First-principles data

When LaScO3 (space group P3m1) (at 3 GPa) is calculated with DFT-PBEsol, the V/N is 13.2 A^3/atom. Measurements on LaScO3 (Pnma) at ambient pressure find a volume of 13.31 Å³/atom (diffraction).